In experiments on NiTiO3 (R-3), the ordered moment is 2.25 μB (for Ni). mBJ gives ilmenite NiTiO3 in R-3 a largest atomic spin magnetic moment of 1.763 μB.
MACE-MPA-0+D3(BJ) (machine-learned potential) gives InAl2P2As in Imm2 a volume per atom of 22.7 Å³/atom.